Simulation summary

| compound | space group | measured | functional | mean atomic volume [Å³/atom] |
|---|---|---|---|---|
| KThPt4 | F-43m, cubic | - | r2SCAN | 19.4 |
| SiAsS | P-1 | - | rev-vdW-DF2 | 23.1 |
| GaAl3Te5 | R32 | - | r2SCAN+rVV10 | 30.9 |
| TiV2O7 | C2/c, monoclinic | - | r2SCAN | 18.1 |
| Eu2Hf7N11 | C2/m, monoclinic | - | r2SCAN | 12.8 |
| Co3Ga3Ge | R-3m, rhombohedral | - | r2SCAN | 12.9 |
| Hf3GeN2 | P6_3/mmc, hexagonal | - | r2SCAN | 13.9 |
| Ti4GeSi7 | P-1, triclinic | - | r2SCAN | 14.4 |
| TlBa6Lu2Ta3O18 | I4/m, tetragonal | - | r2SCAN | 14.8 |
| Sb8Te | C2/m, monoclinic | - | r2SCAN+rVV10 | 31.3 |
| Sc6VO12 | R-3, rhombohedral | - | r2SCAN | 11.0 |
| NbGaGe | Cmcm, orthorhombic | - | r2SCAN | 16.3 |
| gallium arsenide (GaAs) | - | volume = 22.59 Å³/atom (diffraction) | SCAN | 22.7 |
| Ca2Fe6O11 | R32, rhombohedral | - | r2SCAN+U | 11.8 |
| NaSn2Sb2 | R-3m, rhombohedral | - | r2SCAN+rVV10 | 30.3 |
| Y2CTe | R-3m, rhombohedral | - | r2SCAN+rVV10 | 22.2 |
| magnesium oxide (MgO) | P6_3/mmc, hexagonal | MgO (Fm-3m): volume = 9.44 Å³/atom (diffraction) | r2SCAN | 9.3 |
| Pt3Cd7 | Imm2 | - | r2SCAN | 22.1 |
| Ta3Ru | P4/nmm, tetragonal | - | r2SCAN | 16.8 |
| RbNa2LiSc4O8 | R3m, rhombohedral | - | HSE06 | 12.2 |
| Cu3Cd2Ga | R-3m, rhombohedral | - | r2SCAN | 14.8 |
| LiGdMg2(BF4)8 | C2/m | - | r2SCAN+rVV10 | 11.2 |
| Li3Pr8CuTa4O24 | P-1, triclinic | - | r2SCAN | 12.9 |
| BiNb3O10 | Fddd, orthorhombic | - | r2SCAN | 13.7 |
| Li4ScCr3Si4O16 | P2, monoclinic | - | r2SCAN+U | 9.2 |
| MnPd2Zn | I4/mmm, tetragonal | - | r2SCAN | 14.3 |
| In(OH)2F | P21 | - | HSE06+D3 | 10.1 |
| CaNb2O4 | Pbcm | volume = 12.55 Å³/atom (diffraction) | r2SCAN | 12.6 |
| CaMg4Se5 | I4/m, tetragonal | - | r2SCAN | 21.7 |
| VW6O12 | R-3 | - | r2SCAN | 11.8 |
| BaNb2O4 | Pbcm, orthorhombic | - | r2SCAN | 14.3 |
| Ca6La14BeSn7O42 | P1, triclinic | - | HSE06 | 14.2 |